DFT results

Task: estimate the PET-OMAD-S (machine-learned potential) result for Ru3TaNb2 [P4/mmm].
Answer: Voigt–Reuss–Hill shear modulus 60.73 GPa, E_VRH 168.0 GPa, single-crystal elastic constant C11 346.2 GPa, single-crystal elastic constant C12 161.0 GPa, single-crystal elastic constant C13 207.7 GPa and single-crystal elastic constant C33 312.4 GPa

Q: What does PET-OMat-S (machine-learned potential) give for PtIrMn3Mo3 [Pm] ((001) in-plane biaxial strain of +1.5%)?
A: The V/N is 14 Å³/atom.

Task: estimate the vdW-DF-C09 result for Nb6TaN7 [R-3m] (remark: doubtful: it includes the strain energy of another functional's geometry).
Answer: ΔHf -1.4 eV atom⁻¹

Q: What does DFT-PBEsol give for trihafnium tetranitride (Hf3N4) [I-43d]?
A: The lowest optical phonon frequency at Γ (imaginary shown as negative) is 56.92 cm-1, the direction-averaged optical dielectric constant is 6.439, the polarization-averaged long-wavelength refractive index is 2.538 and the birefringence (ne − no) is 0.000.

Q: What does DFT-PBEsol give for CdMg2SeTe2 [P3m1]?
A: The harmonic mean of the directional hole effective masses is 0.288 m_e, the Voigt–Reuss–Hill shear modulus is 13.48 GPa, the E_VRH is 36.44 GPa, the single-crystal elastic constant C11 is 63.17 GPa and the single-crystal elastic constant C12 is 31.97 GPa.

Task: estimate the DFT-PBE result for SnHfS4 [I2_12_12_1].
Answer: harmonic mean of the directional hole effective masses 1.331 m_e and configurational energy (I-4m2 ordering taken as zero) -4.543 meV/atom

Q: What does DFT-PBEsol give for lonsdaleite (carbon)?
A: The transverse elastic wave velocity in the polycrystal is 12.27 km s⁻¹ and the θD^el is 2240 K.
Measurements on C (cubic, Fd-3m) find a transverse speed of sound of 12.304 km/s (0 K). Measurements on C (diamond, Fd-3m) find a Debye temperature of 1860 K (approximate).

Task: estimate the PET-OMat-S (machine-learned potential) result for MnFe3B2 [Fmm2].
Answer: V/N 9 Å³/atom

Task: estimate the DFT-PBEsol result for WZnO3 [R-3c] (+1.5% uniaxial deformation along [11-20]).
Answer: mean ε_trans -0.663 %

Task: estimate the DFT-r2SCAN result for CdSnAs2 [P-4m2].
Answer: density ρ 5.576 g/cm^3, average nearest-neighbor distance ⟨dNN⟩ 2.639 Å, lattice constant a 4.278 Å, c lattice constant 6.199 Å and minimum pair distance r_min around Sn sites 2.646 Å
Measurements on CdSnAs2 (chalcopyrite, I-42d) find a density of 5.72 g/cm³.

Q: What does SevenNet-0 (machine-learned potential) give for Hf2AgInO6 [I-42m]?
A: The ΔHf is -2.4 eV atom⁻¹.

Task: estimate the DFT (LDA) result for Pb5S4Se [I4/mmm] (at 4.5 GPa).
Answer: theoretical bandgap 0.0 eV

Q: What does GFN1-xTB (tight binding) give for NbW3S8 [P-6m2]?
A: The V/N is 17 Å³/atom.

Task: estimate the WC result for ordered Si0.25Ge0.75 [P-4m2].
Answer: V/N 22 Å³/atom

Q: What does DFT-PBE give for ordered Ta0.5Nb0.5N [P-6] (+3% uniaxial deformation along [0001])?
A: The V/N is 12 Å³/atom.

Q: What does DFT-PBEsol give for SnSi5C6 [C2] (at 10 GPa)?
A: The harmonic mean of the directional hole effective masses is 0.539 m_e.

Q: What does DFT-PBEsol give for Re2V2TaSc [Imm2] (at 8 GPa)?
A: The lattice constant a is 5.018 Å, the cell length b is 5.106 Å, the c lattice constant is 7.128 Å, the density ρ is 12.73 g/cm^3, the average nearest-neighbor distance ⟨dNN⟩ is 2.659 Å and the d_min(Re–first shell) is 2.524 Å.

Task: estimate the MACE-MPA-0 (machine-learned potential) result for diamond cubic elemental silicon.
Answer: transverse elastic wave velocity in the polycrystal 4.641 km s⁻¹ and θD^el 561.9 K
In the lab, Si (Fd-3m) shows a transverse speed of sound of 5.344 km/s (cubic, 0 K) and a Debye temperature of 650 K (diamond).

Q: What does DFT-r2SCAN give for NiSr2TeO6 [I4/m] (+1% uniaxial deformation along [001]) (remark: not the ground state)?
A: The V/N is 12 Å³/atom.
As measured, unstrained NiSr2TeO6 (C2/m) has a volume of 12.33 Å³/atom (diffraction).

Task: estimate the DFT-PBE result for CoPt2Ni [Cmmm] (-0.75% biaxial strain in the (100) plane) (remark: not the ground state).
Answer: average DOS within approximately ±0.4 eV of the Fermi level 1.496 states/eV per atom and largest on-site spin moment 1.842 μ_B

Task: estimate the MACE-MPA-0 (machine-learned potential) result for silicon(IV) oxide (SiO2) [Ima2].
Answer: V/N 19 Å³/atom
In the lab, SiO2 (P3221) shows a volume of 12.54 Å³/atom (diffraction).

Task: estimate the DFT-PBE result for diindium sulfide (In2S) [Pn-3m].
Answer: average DOS within approximately ±0.2 eV of the Fermi level 0.950 states/eV per atom

Task: estimate the PBE+D3(BJ) result for InAlN2 [P3m1] (-1% biaxial strain in the (11-20) plane).
Answer: theoretical Eg (direct) 1.060 eV
When Al0.5In0.5N (alloy, wurtzite, P63mc) is measured, the optical gap is 2.56 eV (film, sputtered on sapphire, degenerate n-type 10^20-10^21 cm-3, Burstein-Moss shifted).

Task: estimate the DFT-PBE result for Ti3YN4 [Pm-3m].
Answer: average DOS within approximately ±0.2 eV of the Fermi level 0.435 states/eV per atom, Voigt–Reuss–Hill shear modulus 158.5 GPa, E_VRH 386.7 GPa, single-crystal elastic constant C11 482.2 GPa, single-crystal elastic constant C12 103.7 GPa and single-crystal elastic constant C44 140.8 GPa